Simulation summary

1. zirconia (100) surface (P42/nmc, No. 137), 10.8 Å film: HSE06@PBE calculated band gap 5.41 eV; vs experiment: bulk ZrO2 (tetragonal, P42/nmc): band gap 5.8 eV
2. InAlP2 (R3m), (11-20) surface, 9.9 Å film: PBE calculated band gap 1.10 eV; vs experiment: Al0.5In0.5P (alloy, F-43m): smallest direct gap 2.69 eV (film, 5 K)
3. Li2H2SeO5 (P21, No. 4): PBE+D3(BJ) calculated band gap 4.10 eV
4. ordered GaTe0.5S0.5, sheet: HSE06@PBE calculated band gap 1.52 eV